Simulation summary

Crystal; Symmetry; System; Method; Remark; Result; measured
ordered WSi0.5Ge0.5; No. 10; -; PET-OMAD-S (machine-learned potential); -; formation energy per atom 0.3 eV per atom; -
Rb2MgI4; No. 139; -; PET-MAD-S 1.6 (machine-learned potential); -; bulk elastic modulus 13 GPa; -
H5NCl2; No. 44; -; DFT-LDA; -; volume 12 Å³/atom; -
Cu4SnAs10; R3m; -; GGA-PBEsol; -; "polycrystalline shear modulus in the Voigt-Reuss-Hill approximation 29.61 GPa; Young's modulus E in the Hill approximation 67.60 GPa; c11 61.02 GPa; c12 -4.05 GPa; c13 18.45 GPa; c33 128.8 GPa"; -
RbCs4AuP2; No. 166; -; GGA-PBEsol; -; bulk elastic modulus 18 GPa; -
ordered Sc0.25Ga0.25Al0.5N; No. 25; -; PET-OMat-S (machine-learned potential); -; bulk elastic modulus 167 GPa; -
delafossite LaCuO2; R-3m; -1.2% biaxial strain in the (0001) plane; HSE06 hybrid DFT; without LO-TO splitting; top zone-centre optical mode 646 cm⁻¹; unstrained LaCuO2 (3-layer polytype, R-3m): highest zone-centre phonon = 652 cm⁻¹ (powder, Raman)
ordered InAs0.25Sb0.75; No. 160; -; MS-PBEl; doubtful: it includes the strain energy of another functional's geometry; formation energy per atom -0.1 eV per atom; -
bismuth orthoniobate; No. 15; -; r²SCAN+D3(BJ)-ATM; -; hole conductivity effective mass (directional harmonic mean) 0.753 m_0; -
Zr2WIn; No. 123; -; MS-PBEl; -; formation energy per atom -0.2 eV per atom; -
LiNbRhGa; No. 216; -; HSE06 hybrid DFT; -; "calculated smallest direct gap 1.534 eV; hole conductivity effective mass (directional harmonic mean) 0.287 m_0"; -
NbW3; P4/mmm; -; HSE06 hybrid DFT; -; "c13 181.7 GPa; c33 511.9 GPa; c44 113.6 GPa; ν_VRH 0.305; longitudinal sound speed in the polycrystalline material 5.325 km/s; transverse acoustic velocity vT in polycrystalline form 2.821 km/s"; -
Rb2YScSe2S2; No. 10; -; SevenNet-0 (machine-learned potential); -; bulk elastic modulus 40 GPa; -
ScAlN2; Pmc21; +0.75% uniaxial strain along [010]; GGA-PBEsol; -; "lowest Γ-point phonon frequency excluding acoustic modes (imaginary reported as negative) 119.7 cm⁻¹; lattice thermal conductivity (κxx + κyy + κzz)/3 at room temperature 30.42 W m⁻¹ K⁻¹; orientation-averaged phonon thermal conductivity at room temperature for isotopically pure material 30.43 W m⁻¹ K⁻¹"; -
Ba2AgAs; R-3m; -; PET-OMat-S+D3(BJ) (machine-learned potential); without LO-TO splitting; top zone-centre optical mode 130 cm⁻¹; -
MgTl2Se4; P-42m; on the lattice of MgIn2Se4; HSE06 hybrid DFT; -; calculated smallest direct gap 1.093 eV; -
SnGe5P6; No. 8; at p = 6 GPa; r²SCAN+D3(BJ); -; lowest Γ-point phonon frequency excluding acoustic modes (imaginary reported as negative) 66.25 cm⁻¹; -
YLaAl4; F-43m; on the lattice of YScAl4; SOGGA; -; lowest Γ-point phonon frequency excluding acoustic modes (imaginary reported as negative) 150.0 cm⁻¹; -
TiV2; No. 65; -; RPA@r²SCAN; -; formation energy per atom 0.1 eV per atom; -
BiTeF; No. 156; -; vdW-DF3-opt2; -; bulk elastic modulus 34 GPa; -
ordered TiNiGe0.5Si0.5; No. 160; -; GGA-PBEsol; without LO-TO splitting; top zone-centre optical mode 357 cm⁻¹; -
BeCu2Br2Cl2; No. 42; -; GFN1-xTB (tight binding); -; calculated Eg 3.2 eV; -
Rb2HfBr6; No. 87; -; r2SCAN meta-GGA; -; bulk elastic modulus 12 GPa; -
ordered CdSe0.25Te0.75; No. 25; -; r²SCAN+D4; -; calculated smallest direct gap 1.017 eV; -
zircon-type ZrSiO4; -; +4.5% (110) biaxial strain; r²SCAN+D3(BJ); -; volume 11 Å³/atom; unstrained ZrSiO4 (I41/amd): volume = 10.93 Å³/atom (diffraction)
Cs2CaCd2S4; No. 12; +2.4% uniaxial strain parallel to [100]; MACE-MPA-0 (machine-learned potential); -; volume 31 Å³/atom; -
ordered LiTaSe0.5S1.5; No. 156; -; r2SCAN meta-GGA; -; formation energy per atom -1.4 eV per atom; -
In4GaAsSb4; Imm2; +2.4% biaxial strain in the (001) plane; HSE06 hybrid DFT; -; calculated Eg 0.0 eV; -
Ir3CuAl4; No. 123; -; HSE06 hybrid DFT; -; near-Fermi-level density of states (DOS, window half-width ≈ 0.2 eV) 0.231 states/eV per atom; -
Cu2SiS2Te; No. 44; at p = 12 GPa; GGA-PBEsol; doubtful; "orientationally averaged electronic relative permittivity εr,∞ 10.63; directionally averaged long-wavelength refractive index 3.260"; -
RbLaSeTe; No. 160; -; GGA-PBEsol; -; "hole conductivity effective mass (directional harmonic mean) 0.541 m_0; polycrystalline shear modulus in the Voigt-Reuss-Hill approximation 17.24 GPa; Young's modulus E in the Hill approximation 43.53 GPa; c11 57.65 GPa; c12 17.72 GPa"; -
Hf2RuN3; No. 71; at the lattice parameters of Hf2NbN3; r2SCAN meta-GGA; -; lowest Γ-point phonon frequency excluding acoustic modes (imaginary reported as negative) -114.8 cm⁻¹; -